Simulation summary

CrF4In2 in I4/mmm by DFT-PBEsol => DOS within ~0.2 eV of EF 0.343 states/eV per atom, degree of spin polarisation around EF 41.01 %, largest single-site spin moment (m_max) 3.345 μB
ordered Ta0.5Nb1.5Se3 in Pm, -1% equibiaxial strain in (001) by GFN1-xTB (tight binding) => DOS within ~0.2 eV of EF 0.806 states/eV per atom, ΔE vs. the undeformed cell 0.779 meV per atom, average of the two in-plane principal stresses (tension taken as positive) -1.007 GPa
N2NbTi in C2/m, +1.5% [010] uniaxial strain, lateral dimensions fixed by AM05 => DOS within ~0.2 eV of EF 0.405 states/eV per atom, ΔE vs. the undeformed cell 3.604 meV per atom, uniaxial tensile stress (negative in compression) 7.632 GPa
LuNbMo4 in F-43m by DFT-PBE => DOS within ~0.2 eV of EF 0.515 states/eV per atom
delta-hafnium mononitride by DFT-r2SCAN => DOS within ~0.2 eV of EF 0.296 states/eV per atom, average band velocity magnitude at EF 11.13 10⁵ m/s, Hill shear modulus 168.3 GPa, E_Hill 423.7 GPa, elastic modulus C11 630.6 GPa, elastic modulus C12 123.3 GPa [measured: shear modulus = 141 GPa (isotropic average), Young's modulus = 464 GPa (NaCl type), C11 = 679 GPa (rock salt), C12 = 119 GPa (295 K, neutron scattering)]
O4TaTi in Cmmm, fixed TiVO4 cell by DFT-PBE => DOS within ~0.2 eV of EF 0.546 states/eV per atom
CoIn3 in P63/mmc by DFT-r2SCAN (remark: doubtful) => DOS within ~0.2 eV of EF 0.678 states/eV per atom
ordered TiS0.5Se1.5, 2D form by DFT-PBEsol => DOS within ~0.2 eV of EF 0.244 states/eV per atom
ordered NiGe0.25Si0.75 in Pm, +1.5% [001] uniaxial strain, lateral dimensions fixed by DFT-PBEsol => DOS within ~0.2 eV of EF 0.281 states/eV per atom
CaO4PbRu in I4mm by DFT-PBEsol => DOS within ~0.2 eV of EF 0.460 states/eV per atom
MoReTe4 in P-6m2 by DFT-r2SCAN => DOS within ~0.2 eV of EF 0.316 states/eV per atom, degree of spin polarisation around EF 78.34 %, largest single-site spin moment (m_max) 0.901 μB
TiSe2 (titanium diselenide) in P-3m1, fixed HfSe2 cell by DFT (LDA) (remark: doubtful) => DOS within ~0.2 eV of EF 0.295 states/eV per atom
RuWO5 in Amm2, +1.12% shear strain between [010] and [001] by AM05 => DOS within ~0.2 eV of EF 0.246 states/eV per atom
Ga2O6PbZn in P-6m2 by DFT-r2SCAN (remark: doubtful) => DOS within ~0.2 eV of EF 0.122 states/eV per atom
inverse Heusler Fe2NiSi, under 10 GPa pressure by DFT (LDA) => DOS within ~0.2 eV of EF 1.133 states/eV per atom, average band velocity magnitude at EF 2.411 10⁵ m/s, degree of spin polarisation around EF -47.28 %, largest single-site spin moment (m_max) 2.221 μB
AuGaO2 in P4/mmm by DFT (LDA) (remark: doubtful: the average over energy may be far from the value at the Fermi level itself, and can even change the other way) => DOS within ~0.2 eV of EF 0.427 states/eV per atom
MoN2V in R-3m by rev-vdW-DF2 (remark: doubtful) => DOS within ~0.2 eV of EF 0.839 states/eV per atom, average band velocity magnitude at EF 3.828 10⁵ m/s
NbV in Pm-3m, fixed NbW cell by rSCAN => DOS within ~0.2 eV of EF 1.275 states/eV per atom, average band velocity magnitude at EF 4.310 10⁵ m/s, degree of spin polarisation around EF -44.06 %
Al2AuCoTl2 in R-3m by PW91 => DOS within ~0.2 eV of EF 0.564 states/eV per atom
fcc Fe in Fm-3m by revPBE (remark: not the ground state) => DOS within ~0.2 eV of EF 1.426 states/eV per atom, average band velocity magnitude at EF 3.822 10⁵ m/s, degree of spin polarisation around EF 15.36 %, largest single-site spin moment (m_max) 1.046 μB [measured: ordered moment = 0.7 μB (γ, for Fe, neutron diffraction)]
NbScSi in Fmmm, [001], [010] shear strain component = +2.25% by vdW-DF-cx => DOS within ~0.2 eV of EF 0.575 states/eV per atom
AsGa3Sb2 in P3m1, fixed In3AsSb2 cell by DFT-PBEsol (remark: doubtful) => DOS within ~0.2 eV of EF 0.078 states/eV per atom
VMoO5 (vanadyl molybdate) in I4mm by WC => DOS within ~0.2 eV of EF 0.291 states/eV per atom
Ce3Tl in Pm-3m, +2% biaxial strain in the (001) plane by DFT-PBEsol => DOS within ~0.2 eV of EF 3.335 states/eV per atom, average band velocity magnitude at EF 1.189 10⁵ m/s, degree of spin polarisation around EF 40.37 %, largest single-site spin moment (m_max) 0.689 μB, ΔE vs. the undeformed cell 3.373 meV per atom, average of the two in-plane principal stresses (tension taken as positive) 1.260 GPa
Be4CuZn in F-43m by DFT-PBEsol => DOS within ~0.2 eV of EF 0.153 states/eV per atom
Ce2RuFeSi2 in P-4m2 by DFT (LDA) (remark: doubtful) => DOS within ~0.2 eV of EF 1.635 states/eV per atom, degree of spin polarisation around EF 13.29 %
MoS4Ta in P-6m2, (0001)-plane biaxial strain: +2.4%, cell clamped out of plane by PBE+D3(BJ) => DOS within ~0.2 eV of EF 0.405 states/eV per atom, ΔE vs. the undeformed cell 16.27 meV per atom, average of the two in-plane principal stresses (tension taken as positive) 6.024 GPa
EuTa2O6 in P4/mmm, -0.8% biaxial strain in the (001) plane by DFT-PBE => DOS within ~0.2 eV of EF 0.453 states/eV per atom, degree of spin polarisation around EF 78.89 %, largest single-site spin moment (m_max) 6.486 μB, ΔE vs. the undeformed cell 2.539 meV per atom, average of the two in-plane principal stresses (tension taken as positive) -3.362 GPa
ordered Ga0.25Al0.75As in P-3m1, -1.2% equibiaxial strain in (11-20) by RPBE => DOS within ~0.2 eV of EF 0.283 states/eV per atom
Al8CaY in Cmmm by DFT-r2SCAN => DOS within ~0.2 eV of EF 0.531 states/eV per atom
ε-titanium dihydride, +0.5% equibiaxial strain in (110) by revPBE => DOS within ~0.2 eV of EF 0.536 states/eV per atom, average band velocity magnitude at EF 1.943 10⁵ m/s, ΔE vs. the undeformed cell 0.155 meV per atom, average of the two in-plane principal stresses (tension taken as positive) 0.077 GPa
ReTe4W in P-6m2, fixed TiReTe4 cell by SCAN => DOS within ~0.2 eV of EF 0.358 states/eV per atom